Q: What does hybrid DFT (HSE06) give for rhombohedral Ca2RuZn3 (No. 166)?
A: The volume is 19.1 Å³/atom.

Q: What does DFT (LDA) give for monoclinic ordered CaMgSe0.25S0.25Te1.5 (No. 6) (remark: doubtful: it includes the strain energy of another functional's geometry)?
A: The energy of mixing from Mg8SeSTe6 and Ca8SeSTe6 in the Pm structure is 37.11 meV/atom.

Q: What does hybrid DFT (HSE06) give for orthorhombic AgSn (No. 51) (remark: doubtful: it includes the strain energy of another functional's geometry)?
A: The formation energy is 0.13 eV/atom.

Q: What does PET-MAD-S 1.6 (machine-learned potential) give for Pb3SiGe4 (Amm2) (remark: without LO-TO splitting)?
A: The highest zone-center phonon is 307 cm-1.

Q: What does PET-MAD-S 1.6 (machine-learned potential) give for ZrZn5 (Cmmm)?
A: The bulk modulus is 89 GPa.

Task: estimate the DFT (PBEsol) result for yuanjiangite (AuSn) (-1% strain applied along the [0001] axis) (remark: without LO-TO splitting).
Answer: highest zone-center phonon 173 cm-1

Task: estimate the DFT (r2SCAN) result for Mg2Zn3O5 (I-4m2) (at 3 GPa).
Answer: volume 11.6 Å³/atom

Q: What does DFT (PBEsol) give for trigonal ScGa3N3As (No. 156)?
A: The bulk modulus is 124 GPa.

Task: estimate the DFT (PBEsol) result for trigonal HfTi2GeC4 (No. 156).
Answer: formation energy -0.03 eV/atom

Q: What does HSEsol+SOC give for Hf3PtSe8 (P-3m1) (+0.8% biaxial strain in the (0001) plane)?
A: The calculated smallest direct gap is 1.544 eV.

Q: What does DD-r²SCANH give for orthorhombic NOF (No. 19)?
A: The calculated smallest direct gap is 7.065 eV.

Q: What does DFT (PBEsol) give for wurtzite GeC?
A: The bulk modulus is 186 GPa.

Task: estimate the DFT (r2SCAN) result for CaIn2PbCl6 (R3).
Answer: lattice constant a 7.705 Å, lattice constant c 18.66 Å, density 3.582 g/cm³ and mean distance to the nearest neighbour 2.832 Å

Q: What does DFT (PBEsol) give for Li3BrICl (Cc)?
A: The electron effective mass is 0.40 m_e.

Q: What does DFT (r2SCAN) give for tetragonal Mg4VO5 (No. 87) (remark: not the ground state; doubtful)?
A: The hole mass (harmonic mean over directions) is 2.735 m_e.

Q: What does r²SCAN+D3(BJ)-ATM give for orthorhombic TaMo7 (No. 65)?
A: The density of states within about 0.2 eV of the Fermi level is 0.532 states/eV per atom.

As measured, MgH2 (P42/mnm) at ambient pressure has a volume of 10.27 Å³/atom (diffraction).
Q: What does DFT (r2SCAN) give for alpha-MgH2 (at 4.5 GPa)?
A: The volume is 9.2 Å³/atom.

Task: estimate the PBEsol+DMFT result for alpha-Ti (No. 194) (ε_biax = +1.5% in the (10-10) plane, all other strains zero).
Answer: largest lasting moment of a d shell in the paramagnet 0.148 μB, largest instantaneous moment of a d shell 1.680 μB and mass enhancement of the quasiparticles 1.217

Q: What does DFT (PBEsol) give for monoclinic ordered Sn0.25Ge0.75 (No. 8)?
A: The formation energy is 0.03 eV/atom.

Task: estimate the DFT (PBEsol) result for orthorhombic ZrMo2CN2 (No. 44).
Answer: density of states within about 0.2 eV of the Fermi level 0.402 states/eV per atom, Drude plasma energy (mean over directions) 5.128 eV and resistivity times mean free path, ρλ (mean over directions) 10.56 10⁻¹⁶ Ω m²

Q: What does DFT (PBEsol) give for tetragonal Co2ZrGe2 (No. 139) (ε_biax = +1.6% in the (110) plane, all other strains zero)?
A: The lowest optical phonon at the zone centre (negative if imaginary) is 130.7 cm⁻¹.

Q: What does SOGGA11 give for Rh2PtCu3 (Amm2) (+2.25% shear strain between [100] and [010])?
A: The density of states within about 0.2 eV of the Fermi level is 1.272 states/eV per atom, the energy relative to the unstrained cell is 2.001 meV/atom and the shear stress is 2.105 GPa.

Task: estimate the DFT (r2SCAN) result for PbBi2SnO6 (R3).
Answer: volume 15.7 Å³/atom

Q: What does PET-MAD-S 1.6+D3(BJ) (machine-learned potential) give for orthorhombic Rb2PdF3Cl (No. 38)?
A: The volume is 21.6 Å³/atom.